Simulation summary

[HSE06] AgSe2 [Pa-3]: theoretical band gap = 0.0 eV
[DD-r²SCANH with spin-orbit coupling] copper scandium sulfide CuScS2 [P3m1]: theoretical band gap = 1.8 eV; vs measured: band gap = 2.05 eV (powder, diffuse reflection spectroscopy)
[DD-r²SCANH with spin-orbit coupling] Na2MgSn2S6 [C2/m]: theoretical band gap = 3.2 eV
[DD-r²SCANH with spin-orbit coupling] magnesium cadmium selenide MgCd2Se3 [Cmc2_1]: theoretical band gap = 2.7 eV
[HSE06] indium selenide In6Se7 [P2_1/m]: theoretical band gap = 0.3 eV; vs measured: band gap = 0.34 eV (monoclinic, In6Te7 type, indirect)
[HSE06] MgZr2O5 [Cmcm]: theoretical band gap = 6.0 eV
[DD-r²SCANH] magnesium scandium aluminum oxide MgScAlO4 [R3m]: theoretical band gap = 7.7 eV
[G0W0 with spin-orbit coupling] LaAsO3 [P2_1/m]: theoretical band gap = 4.9 eV
[HSE06] copper mercury gallium selenide CuHg2GaSe4 [I-4]: theoretical band gap = 0.5 eV
[r²SCAN] intermetallic Co3Ga [P6_3/mmc]: theoretical band gap = 0.0 eV
[HSE06] lutetium tantalum oxide Lu3TaO7 [C222_1]: theoretical band gap = 5.0 eV
[optB86b-vdW] Si2Te [Cmcm]: theoretical band gap = 0.0 eV
[r²SCAN+U] barium manganese titanium oxide Ba4MnTiO8 [Cmmm]: theoretical band gap = 1.5 eV
[HSE06] kyanite (Al2SiO5): theoretical band gap = 7.7 eV; vs measured: band gap = 9.4 eV (kyanite, 300 K, normal-incidence specular reflectance)
[HSE06] calcium iridium oxide Ca3Ir2O9 [R-3c]: theoretical band gap = 2.1 eV
[DD-RSH-CAM with spin-orbit coupling] RbLiO [Pnma]: theoretical band gap = 5.8 eV
[r²SCAN] Hf7B4C4 [Immm]: theoretical band gap = 0.0 eV
[HSE06] rubidium silver hafnium telluride RbAgHfTe3 [P2_1/m]: theoretical band gap = 0.8 eV
[r²SCAN] SrAgTeF [P4/nmm]: theoretical band gap = 1.9 eV
[HSE06] ordered Mg0.75Hg0.25Te [P-43m]: theoretical band gap = 2.0 eV
[HSE06] strontium orthogermanate [P2_1/c]: theoretical band gap = 5.5 eV
[HSE06 with spin-orbit coupling] BeHCl [Immm]: theoretical band gap = 5.9 eV
[HSE06] AgHgTeCl [Pbam]: theoretical band gap = 1.6 eV
[HSE06] BaLaFeO4 [I4mm]: theoretical band gap = 3.5 eV
[r²SCAN+rVV10] caesium silver antimony bromide double perovskite [Fm-3m]: theoretical band gap = 1.0 eV; vs measured: band gap = 1.64 eV (double perovskite, indirect)
[r²SCAN+rVV10] CaBi2Nb2O9 [Cmc21]: theoretical band gap = 3.2 eV; vs measured: band gap = 3.46 eV (orthorhombic)
[HSE06] copper zinc gallium telluride CuZnGaTe3 [Cm]: theoretical band gap = 1.1 eV
[HSE06] ordered InSe0.5S0.5 [P3m1]: theoretical band gap = 1.0 eV
[r²SCAN] LaRhIn5 [P4/mmm]: theoretical band gap = 0.0 eV; vs measured: band gap = 0 eV (a metal, no gap)
[DD-r²SCANH with spin-orbit coupling] calcium ferrite-type strontium indium oxide: theoretical band gap = 4.6 eV; vs measured: band gap = 3.6 eV (tunnel structure)
[r²SCAN] ZnInAsTe [I2_12_12_1]: theoretical band gap = 0.8 eV
[HSE06] zircon lutetium vanadate: theoretical band gap = 4.6 eV; vs measured: band gap = 3.87 eV (luminescence excitation spectra)